At the r²SCAN level, γ-TiCu (P4/nmm, no. 129) shows a V/N of 14.1 Å3/atom. Experiment gives it a volume of 14.22 Å³/atom (diffraction).

At the r2SCAN0 level, NaHoF4 (sodium holmium fluoride) (P4/nbm, no. 125) shows a V/N of 12.8 Å3/atom.

According to r²SCAN, YTaRu4SnGe (P4/mmm, no. 123) has a V/N of 16.1 Å3/atom.

According to HSEsol, Y3AlPo6 (Cmc21, no. 36) has a V/N of 34.0 Å3/atom.

According to r2SCAN+rVV10, K2CuZnSb2 (P-6m2) has a V/N of 29.6 Å3/atom.

According to r²SCAN, Pr2ZnNiO6 (praseodymium zinc nickel oxide) (P21/c, no. 14) has a V/N of 11.4 Å3/atom.

According to r²SCAN, intermetallic Ba2Ag3InSn4 (P-4m2, no. 115) has a V/N of 27.5 Å3/atom.

At the r²SCAN level, Li2InO (lithium indium oxide) (P-3m1, no. 164) shows a V/N of 12.9 Å3/atom.

At the HSE level, SrCu2O4 (strontium copper oxide) (Cmmm, no. 65) shows a V/N of 14.1 Å3/atom.

According to r²SCAN, intermetallic HfTiPt6 (P63/mmc, no. 194) has a V/N of 15.6 Å3/atom.

According to r2SCAN+rVV10, MgZnSb4 (magnesium zinc antimonide) (P21/c, no. 14) has a V/N of 33.2 Å3/atom.

According to r²SCAN, CuTa3O8 (Ibam) has a V/N of 11.2 Å3/atom.

According to r²SCAN, InGaAl2Bi3As (Cm, no. 8) has a V/N of 31.1 Å3/atom.

At the r²SCAN level, Li2TiO2 (R3m) shows a V/N of 8.5 Å3/atom.

At the HSE level, ScTiSbO6 (P42nm) shows a V/N of 11.2 Å3/atom.

According to r2SCAN+rVV10, PbHfCl6 (P42/m) has a V/N of 28.0 Å3/atom.

At the rev-vdW-DF2 level, PS2 (P-3m1, no. 164) shows a V/N of 18.1 Å3/atom.

According to r²SCAN, CaNi2O4 (calcium nickel oxide) (P21/m, no. 11) has a V/N of 11.2 Å3/atom.

At the r²SCAN level, Rb2Ag5Au5 (Pmmm) shows a V/N of 22.4 Å3/atom.

At the r2SCANh level, ZnSb2 (zinc antimonide) (P21/c, no. 14) shows a V/N of 30.9 Å3/atom.

At the HSE level, TiTaRu4AlSi (R3m, no. 160) shows a V/N of 13.8 Å3/atom.

At the r²SCAN level, Si13C14P (R3, no. 146) shows a V/N of 10.2 Å3/atom.

According to r²SCAN, intermetallic Y2Rh (Fm-3m, no. 225) has a V/N of 26.1 Å3/atom.

According to r²SCAN, YRe2Si2 (yttrium rhenium silicide) (I4/mmm, no. 139) has a V/N of 17.0 Å3/atom.

According to r²SCAN, Ag3Au3Ge10P12 (R3m, no. 160) has a V/N of 19.7 Å3/atom.

According to r2SCAN+D4, Li2LuCu2Te4 (R-3m) has a V/N of 23.8 Å3/atom.

According to r²SCAN, Cs2YReN4 (Pmn21) has a V/N of 22.8 Å3/atom.

According to r²SCAN, BaGaN (barium gallium nitride) (P4/nmm, no. 129) has a V/N of 22.1 Å3/atom.

According to GGA-PBEsol, Ca3Ta2Nb4O12 (Pmm2) has a V/N of 12.3 Å3/atom.

At the r²SCAN level, Li2CuSi (lithium copper silicide) (F-43m, no. 216) shows a V/N of 12.2 Å3/atom.

According to r²SCAN, Pt6AsS11 (P2/m) has a V/N of 21.7 Å3/atom.

At the r2SCAN+U level, ZnNiPt2O4 (F222) shows a V/N of 12.1 Å3/atom.